Computed values

When skutterudite Ge3Ir2S3 is calculated with r²SCAN (remark: without LO-TO splitting), the highest phonon wavenumber at q = 0 (without LO–TO splitting) is 384 cm^-1.
We ran r²SCAN on triclinic Eu2(C2O4)(HPO3)2·4H2O (P-1, triclinic) (remark: without LO-TO splitting) and found that its highest phonon wavenumber at q = 0 (without LO–TO splitting) is 3664 cm^-1.
We ran PBEsol+U on Ba5Ru2O10 (P63/mmc) (remark: has imaginary modes; without LO-TO splitting) and found that its highest phonon wavenumber at q = 0 (without LO–TO splitting) is 728 cm^-1.
When Sr4P2O (Cmce) is calculated with r2SCAN+rVV10 (remark: without LO-TO splitting), the highest phonon wavenumber at q = 0 (without LO–TO splitting) is 465 cm^-1.
We ran r²SCAN on tetragonal Ba3N2OZn (P4/mmm, tetragonal) (remark: without LO-TO splitting) and found that its highest phonon wavenumber at q = 0 (without LO–TO splitting) is 650 cm^-1.
We ran r2SCAN+rVV10 on orthorhombic SeSi (Imma, orthorhombic) (remark: has imaginary modes; without LO-TO splitting) and found that its highest phonon wavenumber at q = 0 (without LO–TO splitting) is 526 cm^-1.
We ran r2SCAN+rVV10 on orthorhombic C8H24Cl4N2Pb (Cmc21, orthorhombic) (remark: without LO-TO splitting) and found that its highest phonon wavenumber at q = 0 (without LO–TO splitting) is 3420 cm^-1.
When tetragonal O4SnZn2 (P4122, tetragonal) is calculated with r²SCAN (remark: without LO-TO splitting), the highest phonon wavenumber at q = 0 (without LO–TO splitting) is 658 cm^-1. As measured, O4SnZn2 (inverse spinel, Fd-3m) has a highest zone-centre phonon of 667 cm⁻¹ (ceramic, 300 K, Raman spectroscopy).